Calculated properties

DFT-r2SCAN predicts that HfScP2 (R-3m) has a resistivity ρ at 300 K of 17.1 μΩ cm.
DFT-PBE gives AgS (Cmcm) (wavelength: 633, thickness: 10) a minimum plasma energy over polarizations of 0.91 eV, an energy width ΔE of the transparent range above the lowest plasmon resonance of 0.00 eV, an optical reflectivity at a wavelength of 633 nm of 19 %, a −Re(ε)/Im(ε) at a wavelength of 633 nm of 0.00, a lightness in CIE L*a*b* colour space of 47 and a redness (a*) of 4.
r2SCAN+rVV10 predicts that Cs3KHBr5 (P-62m) has a formation energy per atom of -1.70 eV per atom.
Experiment gives PON (alloy, I-42d) a formation enthalpy of -371.7 kJ/mol, or -1.284 eV/atom (298 K, high-temperature solution calorimetry in sodium molybdate melt). DFT-HSE06 gives PON (P32) a formation energy per atom of -1.19 eV per atom.
DFT-HSE06 predicts that Cs2NH2F (Cm) has a calculated smallest direct gap of 4.07 eV.
time-dependent LDA gives LiHCl2 (R-3m) a main peak position of the TDDFT energy-loss function of 19.4 eV.
DFT-PBEsol gives PtZr2 (I4/mmm) a resistivity ρ at 300 K of 16.4 μΩ cm.
r2SCAN+rVV10 predicts that PbGe2Se3 (Cmc21) has a ρ of 6.45 g/cc, a decomposition energy (negative if stable) of 47 meV per atom and a cohesive energy Ec of 3.56 eV per atom.